Computed values

Within r²SCAN+rVV10, orthorhombic Rb3NaSe2 [Ibam, #72] is found to have a volume of 35.7 Å³/atom.

rhombohedral perovskite rubidium germanium iodide was studied in r2SCAN, where its volume equals 44.2 Å³/atom. Measurements on RbGeI3 (Pm-3m) find a volume of 43.07 Å³/atom (diffraction).

Within r2SCAN, rhombohedral CaHf3Se6Cl2 [R-3m, #166] is found to have a volume of 27.2 Å³/atom.

Th2NbN3 [Immm] was studied in r2SCAN, where its volume equals 15.6 Å³/atom.

Within PBE, KFeS2 [C2/c] is found to have a volume of 25.1 Å³/atom. Measurements on it find a volume of 24.80 Å³/atom (diffraction).

Within r²SCAN+U, rhombohedral CoRuO3 [R-3, #148] is found to have a volume of 10.4 Å³/atom.

Within PBE, monoclinic Rb3GdI6 [P2_1/c, #14] is found to have a volume of 51.1 Å³/atom.

Within r2SCAN, rhombohedral copper chromium disulfide (CuCrS2) [R3m, #160] is found to have a volume of 16.3 Å³/atom. When it is measured, the volume is 16.20 Å³/atom (4 K, diffraction).

orthorhombic HfI2Br [Amm2, #38] was studied in PBE0, where its volume equals 44.5 Å³/atom.

rhombohedral ZnFe3O6 [R-3, #148] was studied in r²SCAN+U, where its volume equals 10.1 Å³/atom.

Within r²SCAN0, monoclinic Si2O3(SO4) [C2, #5] is found to have a volume of 12.9 Å³/atom.

L21 Fe2VSi was studied in PBE, where its volume equals 11.2 Å³/atom. Experimentally, Fe2VSi (Fm-3m) has a volume of 11.15 Å³/atom (diffraction).

Within r²SCAN+rVV10, BeP2O6 [P43212] is found to have a volume of 11.5 Å³/atom. In the lab, BeP2O6 (P21/c) shows a volume of 11.51 Å³/atom (diffraction).

cubic Ta6InGa [Pm-3, #200] was studied in r2SCAN, where its volume equals 17.9 Å³/atom.

monoclinic cesium triborate (CsB3O5) [Cc, #9] was studied in r2SCAN, where its volume equals 13.5 Å³/atom. As measured, CsB3O5 (P212121) has a volume of 13.49 Å³/atom (diffraction).

Within r2SCAN, tetragonal NaAl3P2S2 [P-4m2, #115] is found to have a volume of 21.9 Å³/atom.